manganese metavanadate [C2/m, No. 12] | r2SCAN+U | volume: 13.1 Å³/atom; vs observed: volume = 11.39 Å³/atom (diffraction)
Cs2P3Se6 [P21/c] | r2SCAN+rVV10 | volume: 31.8 Å³/atom; vs observed: volume = 31.51 Å³/atom (100 K, diffraction)
H1 Si1 [P-3m1, No. 164] | r2SCAN+rVV10 | volume: 16.2 Å³/atom; vs observed: volume = 17.15 Å³/atom (diffraction)
BaEuAg2S2F2 [P4mm] | r²SCAN | volume: 19.7 Å³/atom
Mg8Pt2Ga [C2/m] | r²SCAN | volume: 19.0 Å³/atom
Na5VO4F2 [Amm2] | r²SCAN | volume: 13.6 Å³/atom
Ac1 K2 Na2 O4 [C2/m, No. 12] | r²SCAN | volume: 19.6 Å³/atom
B2 Mg1 O6 Po1 [R-3, No. 148] | r²SCAN | volume: 10.6 Å³/atom